Calculated properties

| Formula | Space group | System | Method | Remark | Volume [Å³ per atom] | observed |
|---|---|---|---|---|---|---|
| Fe1 K1 O6 Te2 | P6$_{3}$mc | - | PBE+U | - | 16.7 | - |
| Be15 Cr6 Pd8 | I$\bar{4}$2m | - | GGA-PBE | - | 11.2 | - |
| Bi6 Ga1 In5 | P$\bar{4}$m2 | - | LDA | - | 28.3 | - |
| Mo1 S1 Se1 | P6$_{3}$mc | - | LDA | - | 18.0 | - |
| hexagonal tungsten carbide | - | biaxially strained by -1.5% in the (0001) plane | GGA-PBEsol | - | 10.1 | unstrained WC (P-6m2): volume = 10.38 Å³/atom (300 K, diffraction) |
| CrCS | Pmn21 | - | PET-MAD-S 1.6 (machine-learned potential) | - | 11.1 | - |
| silver cobalt oxide | P4/mmm | under 4 GPa pressure | GGA-PBE | not the ground state | 11.1 | - |
| Hf3 Nb1 O8 | P2/m | - | GGA-PBE | - | 12.6 | - |
| MgY2O4 | I4/mmm | - | r²SCAN | - | 11.9 | - |
| wurtzite indium(III) phosphide | P6$_{3}$mc | - | GGA-PBE | - | 26.4 | InP (F-43m): volume = 25.41 Å³/atom (diffraction) |
| GeSi2O6 | C222 | -0.5% uniaxial strain along [001] | r²SCAN | - | 14.5 | - |
| S4 Ta1 W1 | P$\bar{3}$m1 | biaxially strained by -2.4% in the (0001) plane | PBE+D3(BJ) | - | 17.4 | - |